DFT results

Compound & Symmetry & Case & Functional & Remark & Highest phonon wavenumber at q = 0 (without LO–TO splitting) [cm^-1] & expt. \\
\hline
Sb2Se2Te & - & two-dimensional structure & DFT (PBE) & without LO-TO splitting & 190 & - \\
orthorhombic La4N2Se3 & Pnnm & - & SevenNet-l3i5 (machine-learned potential) & without LO-TO splitting & 484 & - \\
monoclinic SbB3O6 & C2 & - & DFT (PBEsol) & without LO-TO splitting & 1461 & - \\
monoclinic ordered Hf0.5Ti0.5N & C2/m & - & SevenNet-l3i5 (machine-learned potential) & without LO-TO splitting & 620 & - \\
orthorhombic FePtB & Fmmm & - & MACE-MPA-0 (machine-learned potential) & without LO-TO splitting & 515 & - \\
trigonal CdZn2Te3 & P3m1 & under uniaxial strain of +2% in the [1-100] direction & r2SCAN meta-GGA & without LO-TO splitting & 184 & - \\
orthorhombic SrMgO2 & Pnma & - & PET-OMat-S (machine-learned potential) & without LO-TO splitting & 547 & - \\
tetragonal ordered HgS0.8Se0.2 & I-4m2 & - & PBEsol+D3(BJ) & without LO-TO splitting & 288 & - \\
rhombohedral AuCu3O2 & R-3m & - & DFT (PBE) & without LO-TO splitting & 610 & - \\
marcasite iron disulphide & Pnnm & +2% (001) biaxial strain, out-of-plane dimension fixed & PET-OMAD-S (machine-learned potential) & without LO-TO splitting & 431 & unstrained FeS2 (Pnnm): highest zone-centre phonon 455 cm⁻¹ (Raman scattering) \\
wurtzite aluminium phosphide & - & - & revPBE+D3(BJ) & without LO-TO splitting & 451 & - \\
cubic perovskite SrNbO3 & Pm-3m & at 5 GPa & RPBE & without LO-TO splitting & 606 & - \\